Within r²SCAN, B2 CdSc (Pm-3m) is found to have a volume of 22 Å³/atom.
Within DFT-LDA, As2SrZn2 (P-3m1) is found to have a volume of 21 Å³/atom.
Rh3Ru (Pm-3m) was studied in GGA-PBEsol, where its volume equals 13 Å³/atom.
Within PET-OMAD-S (machine-learned potential), RbLiO (P4/nmm) (remark: doubtful: it relaxed to a cell whose proportions differ from the given one's by over 8%) is found to have a volume of 17 Å³/atom. As measured, RbLiO (Pnma) has a volume of 17.11 Å³/atom (diffraction).
HfN3Zr2 (P-3m1) was studied in GGA-PBEsol, where its volume equals 12 Å³/atom.
cubic AsB (F-43m) (+3% biaxial strain parallel to (001)) was studied in GGA-PBEsol, where its volume equals 14 Å³/atom. Experimentally, unstrained AsB (F-43m) has a volume of 13.63 Å³/atom (diffraction).
SrZn5 (P6/mmm) was studied in GGA-PBE, where its volume equals 18 Å³/atom. Experimentally, SrZn5 (Pnma) has a volume of 19.59 Å³/atom (diffraction).
D022-TiGa3 (I4/mmm) was studied in PET-OMAD-S (machine-learned potential), where its volume equals 15 Å³/atom. In experiments on TiGa3 (I4/mmm), the volume is 15.67 Å³/atom (diffraction).
hexagonal B2Ti was studied in r²SCAN, where its volume equals 9 Å³/atom. Measurements on it find a volume of 8.55 Å³/atom (diffraction).
Within SCC-DFTB (tight binding), diamond cubic Si (Fd-3m) (at 2 GPa) is found to have a volume of 20 Å³/atom. Experimentally, Si (Fd-3m) at ambient pressure has a volume of 20.02 Å³/atom (300 K, diffraction).
ordered Sn0.5Si0.5O2 (I-4) was studied in MACE-MPA-0 (machine-learned potential), where its volume equals 19 Å³/atom.
Within PET-OMAD-S (machine-learned potential), C2TaTi (P4/mmm) is found to have a volume of 10 Å³/atom.
Within GGA-PBEsol, Ga2InN3 (P3m1) is found to have a volume of 13 Å³/atom.
CaPd2Ge2 (I4/mmm) was studied in GGA-PBEsol, where its volume equals 18 Å³/atom.
AlH3 (R-3c) was studied in GGA-PBEsol, where its volume equals 8 Å³/atom. In experiments on AlH3 (Pnnm), the volume is 9.52 Å³/atom (293 K, diffraction).
Within GGA-PBEsol, V (Im-3m) (-0.5% biaxial strain in the (001) plane) is found to have a volume of 13 Å³/atom. When unstrained V (Im-3m) is measured, the volume is 13.72 Å³/atom (diffraction).
Within AM05, gray tin (Sn) (at 4 GPa) is found to have a volume of 32 Å³/atom. In the lab, Sn (Fd-3m) at ambient pressure shows a volume of 34.19 Å³/atom (diffraction).
Within SCAN, AlSb (F-43m) ([001] axis strained uniaxially by +3%) is found to have a volume of 30 Å³/atom. Experimentally, unstrained AlSb (F-43m) has a volume of 28.86 Å³/atom (diffraction).
Within PET-OMAD-S (machine-learned potential), perovskite-type BLaRh3 is found to have a volume of 15 Å³/atom. In the lab, it shows a volume of 15.27 Å³/atom (diffraction).
Within PBEsol+U, Nowotny–Juza AsLiZn (at 12 GPa) is found to have a volume of 15 Å³/atom.
Within r²SCAN, 4H-Ag (-1.5% biaxial strain parallel to (0001)) is found to have a volume of 17 Å³/atom. Experimentally, unstrained Ag (P63/mmc) has a volume of 18.04 Å³/atom (diffraction).
AlN3Y2 (P-3m1) was studied in MACE-MPA-0 (machine-learned potential), where its volume equals 13 Å³/atom.
cubic Laves phase CaNi2 was studied in vdW-DF-C09, where its volume equals 15 Å³/atom.
cubic InP (F-43m) (-1.5% biaxial strain parallel to (001)) was studied in PET-OMat-S+D3(BJ) (machine-learned potential), where its volume equals 25 Å³/atom. As measured, unstrained InP (F-43m) has a volume of 25.41 Å³/atom (diffraction).